{"compound": "cesium tetrafluoroaurate", "space_group": "P4/mbm", "method": "DFT-r2SCAN", "total magnetic moment per atom [μ_B/atom]": 0.00}
{"compound": "Ir2 Sc1 Si2", "space_group": "I4/mmm", "method": "DFT-r2SCAN", "total magnetic moment per atom [μ_B/atom]": 0.00}
{"compound": "Al1 Ga1 La2 O6", "space_group": "C2/m", "method": "DFT-r2SCAN", "total magnetic moment per atom [μ_B/atom]": 0.00}
{"compound": "CuAu-ordered GaAlAs₂", "method": "DFT-HSE06", "computed minimum vertical gap between the valence and conduction bands [eV]": 1.97}
{"compound": "Cs1 Hf1 O3 Tl1", "space_group": "Amm2", "method": "DFT-HSE06", "total magnetic moment per atom [μ_B/atom]": 0.00}
{"compound": "Mn1 O6 Re2", "space_group": "C2/m", "method": "r2SCAN+U", "remark": "the magnetic order is undecided", "total magnetic moment per atom [μ_B/atom]": 0.56}
{"compound": "NbSn2", "space_group": "Fddd", "method": "DFT-PBE", "cell volume per atom [A^3/atom]": 22.8, "experiment": "volume 22.12 Å³/atom (diffraction)"}
{"compound": "As1 In2 Sb1", "space_group": "P4̄m2", "method": "HSE06+D3", "computed minimum vertical gap between the valence and conduction bands [eV]": 0.32, "density [g/cc]": 5.84, "formation energy ΔEcp relative to the most competing phases [meV/atom]": 24, "experiment": "InAs0.50Sb0.50 (alloy, zinc blende, F-43m): band gap 0.11 eV (film, 5 K, magneto-infrared transmission)"}
{"compound": "manganese(III) phosphate", "space_group": "I4̄", "method": "r2SCAN+U", "max. atomic moment [μB]": 3.27, "magnetization [T]": 0.00, "magnetic energy difference ΔE = E_other − EFM (lowest-energy other order) [meV per magnetic atom]": -1.3}
{"compound": "Nd3Mn4Rh9B2", "space_group": "P6/mmm", "method": "DFT-r2SCAN", "enthalpy of formation [eV/atom]": -0.61}
{"compound": "Co1 Ti2 V1", "space_group": "F4̄3m", "method": "DFT-r2SCAN", "cell volume per atom [A^3/atom]": 14.2}
{"compound": "manganese", "space_group": "Im3̄m", "method": "DFT-r2SCAN", "density [g/cc]": 6.11, "cohesive energy Ec [eV/atom]": 3.23, "N(EF) [per eV per atom]": 0.706, "experiment": "density 6.28 g/cm³ (δ); Mn (I-43m): cohesive energy 67 kcal/mol (300 K)"}